| formula | space group | system | method | remark | result | lab value |
|---|---|---|---|---|---|---|
| FeIr3 | Pm-3m | -1.6% uniaxial strain along [001] | DFT-PBEsol | - | uniaxial stress σ (positive in tension) -6.203 GPa | - |
| Pd2Ti4Si3Ge | Amm2, #38 | - | N12 | - | heat of formation -0.95 eV atom⁻¹ | - |
| CoMgLi2N2 | R3m, #160 | - | PET-OMat-S (machine-learned potential) | not the ground state | single-crystal elastic constant C44 96.19 GPa; Poisson's ratio ν_H in the Hill approximation 0.211; speed of sound (longitudinal, polycrystalline) 7.567 km s⁻¹; transverse wave speed c_T in a polycrystalline solid 4.579 km s⁻¹; Debye temperature from elastic wave velocities 706.7 K | - |
| Ni2RuCdC | P4/mmm, #123 | - | DFT-PBEsol | - | density of states within about 0.2 eV of the Fermi energy 0.418 states/eV per atom | - |
| CdH12TeO9 | R3, #146 | - | MACE-MPA-0 (machine-learned potential) | - | bulk modulus B 28 GPa | - |
| Ni2TiHfSi2 | R3m, #160 | - | DD-r2SCANH | - | theoretical electronic band gap 1.01 eV | - |
| tetragonal AISe | - | +2.4% uniaxial strain along [001], other dimensions held | evGW0@r2SCAN | - | theoretical electronic band gap 0.70 eV | unstrained AgInSe2 (I-42d): band gap 1.2 eV |
| Ga2SeS | R3m, #160 | +2% biaxial strain in the (0001) plane | r2SCAN+D4 | - | mean atomic volume 23.7 Å^3/atom | - |
| Ir2PtCoGe2Si6 | Pm, #6 | -2% biaxial strain in the (001) plane | DFT-r2SCAN | - | distance from Ge to its farthest first-shell neighbor 3.122 angstrom; relative change in the (001) interplanar spacing 3.039 % | - |
| TlRhRuTi | F-43m, #216 | - | DFT-PBEsol | - | density of states within about 0.2 eV of the Fermi energy 0.190 states/eV per atom; mean carrier speed at the Fermi energy 3.441 10⁵ m/s; G_Hill 73.97 GPa; polycrystalline Young's modulus (Hill) 198.1 GPa; single-crystal elastic constant C11 284.5 GPa; single-crystal elastic constant C12 165.5 GPa | - |
| Al4PAs3 | Amm2, #38 | - | DFT-PBEsol | doubtful | static k value 11.3 | - |
| Fe2Hf | Fd-3m, #227 | - | HISS | - | magnetic moment 1.33 μ_B/atom | net moment 1.12 μB/atom (at 4.2 K) |
| ZrSe2O6 | P-3m1, #164 | +1.5% biaxial strain in the (0001) plane | r2SCAN+D3(BJ) | doubtful | average electron effective mass 0.82 mₑ | - |
| carbon dioxide | C2221, #20 | - | DFT (LDA) | - | mean atomic volume 7.6 Å^3/atom | CO2 (Pa-3): volume 14.82 Å³/atom (150 K, diffraction) |
| PdAgCsSe2 | Imm2, #44 | - | DFT-PBEsol | - | heat of formation -0.34 eV atom⁻¹ | - |
| AuAgK2S2 | P-6m2, #187 | - | DFT-PBEsol | doubtful: the cell is unstable against strain in DFT | G_Hill 14.13 GPa; polycrystalline Young's modulus (Hill) 37.93 GPa; single-crystal elastic constant C11 89.76 GPa; single-crystal elastic constant C12 71.61 GPa; single-crystal elastic constant C13 14.81 GPa; single-crystal elastic constant C33 40.38 GPa | - |
| Hg3SeTe2 | I-4m2, #119 | at 2 GPa | DFT-PBEsol | - | lowest zone-center optical phonon frequency (negative if imaginary) 11.24 1/cm | - |
| SnRh2Np2 | P4/mbm, #127 | +3% uniaxial strain along [001], other dimensions held | DFT-r2SCAN | - | density of states within about 0.2 eV of the Fermi energy 0.917 states/eV per atom; spin polarization around the Fermi energy 49.97 %; maximum atom-resolved spin moment 3.390 Bohr magnetons; E_strained − E_unstrained 8.178 meV per atom; uniaxial stress σ (positive in tension) 4.140 GPa | - |
| Co5CuGe3 | P63/mcm, #193 | - | PET-OMat-S (machine-learned potential) | - | bulk modulus B 182 GPa | - |
| AuPdSb2 | P-3m1, #164 | at 2 GPa | SevenNet-l3i5 (machine-learned potential) | - | G_Hill 13.92 GPa; polycrystalline Young's modulus (Hill) 39.89 GPa; single-crystal elastic constant C11 119.3 GPa; single-crystal elastic constant C12 95.13 GPa; single-crystal elastic constant C13 84.20 GPa; single-crystal elastic constant C33 128.6 GPa | - |
| SnAg4SiS6 | Cm, #8 | - | DFT-r2SCAN | - | mean Ag-site bond distance (CN = 4) 2.554 angstrom | - |
| Cs5CuO2Te | P4/mmm | - | DFT-r2SCAN | - | heat of formation -1.21 eV atom⁻¹ | - |
| Au2GeSe3 | Cmc21, #36 | - | rev-vdW-DF2 | - | average electron effective mass 0.30 mₑ | - |
| HfZrV4Mo2C6 | Pm | - | DFT-HSE06 | - | heat of formation -0.49 eV atom⁻¹ | - |